Crystal; Space group; Method; Cell volume per atom [A^3/atom]; lab value
Pd5Se; C2/m; DFT (r2SCAN); 15.4; -
CaNiRuB2; Fdd2; DFT (r2SCAN); 13.4; -
Ca2Zn; I4/mmm; vdW-DF3-opt2; 29.0; -
NiTaO4; I41md; DFT (r2SCAN); 10.6; -
Li4MnSn2Se7; Cc; DFT (r2SCAN); 25.6; -
BaLaBi; I4/mmm; DFT (r2SCAN); 40.3; -
SnF4 (tin tetrafluoride); I4/mmm; optB86b-vdW; 13.4; volume = 13.01 Å³/atom (diffraction)
PbAuO2; P-1; DFT (r2SCAN); 17.3; -
CaCuGe; P-6m2; DFT (r2SCAN); 19.9; CaCuGe (Pna21): volume = 19.46 Å³/atom (diffraction)
Pd3Ag4; Immm; DFT (r2SCAN); 16.1; -
Ba6Pt2Zn; C2/m; DFT (r2SCAN); 44.9; -
Sn6SiO8; P63mc; r2SCAN+rVV10; 17.9; volume = 18.77 Å³/atom (diffraction)